Calculated properties

Within DFT-r2SCAN, Sc12V8C19 (space group P2/m, #10) is found to have a magnetic moment per atom of 0.0 Bohr magnetons per atom.

CoNi2OsIr2Pt4 (space group P4/mmm, #123) was studied in DFT-r2SCAN (remark: the magnetic order is undecided), where its largest local moment equals 2.22 Bohr magnetons, its magnetisation μ_0M equals 0.00 T, its magnitude of the spin polarisation P at the Fermi energy equals 0.00 % and its FM stabilisation energy against the most favourable competing order equals -0.9 meV per magnetic atom.

Nb2C (space group R-3m, #166) was studied in DFT-r2SCAN, where its mean atomic volume equals 14 Å^3/atom.

NiTi7O16 (space group P-1, #2) was studied in DFT-r2SCAN, where its shear modulus equals 97 GPa and its modulus of elasticity in tension equals 254 GPa.

Within DFT-r2SCAN, HgPtS2 (space group P21/c, #14) is found to have an ε_elec from r2SCAN of 10.15.

Within DFT-r2SCAN, Ba2HfNbC2ON (space group Pmma, #51) is found to have a calculated density of 7.03 g/cc, a formation energy with respect to competing phases of 96 meV/atom, a cohesive energy (E_coh) of 6.27 eV atom⁻¹ and an electronic density of states at the Fermi level N(E_F) of 0.07 per eV per atom.

K2Hf(PO4)2 (space group P-3) was studied in G0W0 from r²SCAN, where its calculated G₀W₀ gap equals 8.25 eV.

Within DFT-r2SCAN, CsTaSe3 (space group Cmc21, #36) is found to have a mean atomic volume of 32 Å^3/atom.

Within DFT-HSE06, Ag2BiIF4 (space group Pnma) is found to have a magnetic moment per atom of 0.0 Bohr magnetons per atom.

Within DFT-HSE06, Lu2BiInS6 (space group C2/m) is found to have a calculated bandgap of 2.5 eV.

C (space group Immm) was studied in r²SCAN+rVV10, where its K_0 equals 47 GPa. Measurements on C (diamond, Fd-3m) find a bulk modulus of 442 GPa (ultrasonic measurement).

Within DFT-r2SCAN, YbCoSi (space group Pnma) is found to have a magnetic moment per atom of 0.0 Bohr magnetons per atom.